r2SCAN+rVV10 run on K2SrTe4Th (space group P2/m) finished: ΔE_f = -1.60 eV/atom
r2SCAN run on Y2ScMgO (space group P4/mmm) finished: ΔE_f = -1.30 eV/atom
r2SCAN run on KAgBeF5 (space group C2/c) finished: ΔE_f = -2.58 eV/atom
r2SCAN run on Fe3Ir3Rh (space group P6_3/m) finished: ΔE_f = -0.08 eV/atom
r2SCAN run on MnPd14Sn (space group P4/mmm) finished: ΔE_f = -0.22 eV/atom
r2SCAN+rVV10 run on AlBi2BrS4 (space group C2/m) finished: ΔE_f = -0.76 eV/atom
r2SCAN run on HfMn3Pd12 (space group P4/mmm) finished: ΔE_f = -0.50 eV/atom
r2SCAN run on AgAsMoO6 (space group P-31c) finished: ΔE_f = -1.37 eV/atom
r2SCAN run on As2Cu3Sr (space group C2/m) finished: ΔE_f = -0.50 eV/atom
r2SCAN run on Sc4HfAl3 (space group P4/mmm) finished: ΔE_f = -0.35 eV/atom
r2SCAN+U+rVV10 run on BaCl6MnNa (space group C2) finished: ΔE_f = -1.94 eV/atom
r2SCAN+rVV10 run on AgBaCl6La (space group P-31c) finished: ΔE_f = -2.32 eV/atom
r2SCAN+rVV10 run on Ag2AlScSe4 (space group Pmn2_1) finished: ΔE_f = -0.90 eV/atom
r2SCAN run on Co5V3 (space group Cmmm) finished: ΔE_f = -0.05 eV/atom
r2SCAN+rVV10 run on BiSb2Te3Y6 (space group C2/m) finished: ΔE_f = -1.47 eV/atom
r2SCAN run on Ca3Ga3Ge2Pt (space group P-62m) finished: ΔE_f = -0.76 eV/atom
r2SCAN run on Ga3Mg3Ni2 (space group Cmcm) finished: ΔE_f = -0.28 eV/atom
r2SCAN run on Ag2Zn3 (space group R-3m) finished: ΔE_f = -0.01 eV/atom
r2SCAN run on CaLaAl2Si2 (space group P-3m1) finished: ΔE_f = -0.56 eV/atom
r2SCAN+rVV10 run on K4S4Ti (space group P4_2/nmc) finished: ΔE_f = -1.56 eV/atom
r2SCAN run on Ba2O5TlY (space group Cmc2_1) finished: ΔE_f = -2.56 eV/atom
r2SCAN+rVV10 run on Dy3PaS8Tl3 (space group R-3m) finished: ΔE_f = -1.75 eV/atom
r2SCAN run on Ag6CaF12 (space group P1) finished: ΔE_f = -1.72 eV/atom
r2SCAN run on HfRhZr (space group I4mm) finished: ΔE_f = -0.62 eV/atom
r2SCAN run on Al5AuTi6 (space group P2/m) finished: ΔE_f = -0.48 eV/atom
r2SCAN run on Ce3N8NpSr3 (space group R-3m) finished: ΔE_f = -1.39 eV/atom
r2SCAN run on Ca4NiZn3 (space group Pmm2) finished: ΔE_f = -0.21 eV/atom
r2SCAN+rVV10 run on AcP4PaSr2 (space group P2/m) finished: ΔE_f = -1.48 eV/atom
r2SCAN run on Ti5Ge3 (space group I4/mcm) finished: ΔE_f = -0.68 eV/atom; vs observed: Ti5Ge3 (P63/mcm): formation enthalpy -558 kJ/mol, or -0.723 eV per atom (give or take 0.052, by the third law with an estimated entropy, at 298 K, by Knudsen effusion mass spectrometry)
r2SCAN run on Zn3(OH)2F4 (space group Pnnm) finished: ΔE_f = -2.02 eV/atom
r2SCAN run on LaNiPuS4 (space group P2_1/m) finished: ΔE_f = -1.74 eV/atom
r2SCAN+rVV10 run on BaCs6O4 (space group P6_3mc) finished: ΔE_f = -1.48 eV/atom